potassium sodium indium iodide K2NaInI4 (P2/m), ε_[010] = +0.75%, uniaxial by mBEEF → V/N 42.9 Å3/atom
TiGeO4 (Cmmm), same cell size and shape as HfGeO4 by r²SCAN → lowest q = 0 optical phonon frequency ν_opt (minus sign if imaginary) -92.78 cm⁻¹
chalcopyrite-type ZnSiP2, ε_[110] = -1%, uniaxial by PBEsol (remark: without LO-TO splitting) → maximum zone-center phonon frequency (no LO-TO splitting) 486 cm⁻¹ [experimental value: unstrained ZnSiP2 (I-42d): highest zone-centre phonon 494 cm⁻¹ (optical phonon spectroscopy)]
CaGe2O5 (P-1), ε_biax = -1% in the (100) plane by rigid-ion Morse (force field) → lowest q = 0 optical phonon frequency ν_opt (minus sign if imaginary) 78.58 cm⁻¹